Simulation summary

## VS2 in P63/mmc
LDA results
maximum atom-resolved spin moment: 0.000 μ_B

## KRhF6 in R-3, at 5 GPa
r2SCAN results
maximum atom-resolved spin moment: 1.095 μ_B

## MnAlF5 in #71, +2.4% biaxial strain in the (100) plane
WC results
maximum atom-resolved spin moment: 4.441 μ_B
elastic strain energy: 9.379 meV atom⁻¹
average in-plane stress (tensile positive): 4.920 GPa
expt.: unstrained MnAlF5 (phase not stated): ordered moment = 4.05 μB (for Mn, 1.2 K)

## CrGaV2O8 in #12
PBEsol+U results
maximum atom-resolved spin moment: 2.969 μ_B

## Na3MnH6 in #148, -2.4% biaxial strain in the (11-20) plane
PBEsol+SOC results
maximum atom-resolved spin moment: 2.092 μ_B
maximum magnitude of the site-projected orbital moment: 0.077 μ_B

## Eu2FeH6 in Fm-3m, -1% biaxial strain in the (001) plane
r2SCAN results
maximum atom-resolved spin moment: 6.787 μ_B
elastic strain energy: 0.907 meV atom⁻¹
average in-plane stress (tensile positive): -1.382 GPa

## TiWS2Te2 in #187, +2% uniaxial strain along [11-20]
rVV10 results
maximum atom-resolved spin moment: 0.203 μ_B
elastic strain energy: 3.197 meV atom⁻¹
σ_uniaxial (tensile > 0): 2.168 GPa

## LaFeF6 in Fm-3m
r2SCAN results
maximum atom-resolved spin moment: 4.198 μ_B

## Gd3MoO6 in R-3
M06-SX results
remark: doubtful
maximum atom-resolved spin moment: 6.888 μ_B

## Sr2Mn2OTe2F2 in #139, -0.5% uniaxial strain along [110]
EV93 results
maximum atom-resolved spin moment: 4.229 μ_B

## PrInSe2 in Amm2
HSE06 results
maximum atom-resolved spin moment: 2.021 μ_B

## wolframite NiWO4
PBEsol+SOC results
remark: not the ground state
maximum atom-resolved spin moment: 1.527 μ_B
maximum magnitude of the site-projected orbital moment: 0.157 μ_B
expt.: ordered moment = 2.25 μB (single crystal, for Ni, single-crystal neutron diffraction)